Calculated properties

GeS(11-20) slab (space group R3m), t_film = 7.5 Å; GGA-PBEsol; ionization potential: 4.88 eV [measured: GeS (orthorhombic (GeS-type, Pnma)): ionisation energy = 5.7 eV (photoemission)]
HfTe5 (space group Cm), atomically thin sheet, thickness of 3 layers; r2SCAN+rVV10 (remark: doubtful); ionization potential: 4.83 eV
Al2V2O7 (space group C2/c), (001) surface, 14.5 Å film; HSE; ionization potential: 6.20 eV
ordered InSe0.5S0.5 (space group P63mc), atomically thin sheet, thickness of 2 layers; MS-B86bl; ionization potential: 5.75 eV
RbAu2AsS4 (space group I222), (010) surface, 11.8 Å film; HISS; ionization potential: 6.60 eV
SrCl4 (space group P-1), (100) surface, 20.3 Å film; TASK; ionization potential: 7.71 eV
Na2HgSnSe4(1 0 0) slab (space group I-4), t_film = 16.8 Å; AM05; ionization potential: 5.44 eV
MgBiO3(11-20) slab (space group R-3), t_film = 11.1 Å; MS0; ionization potential: 5.97 eV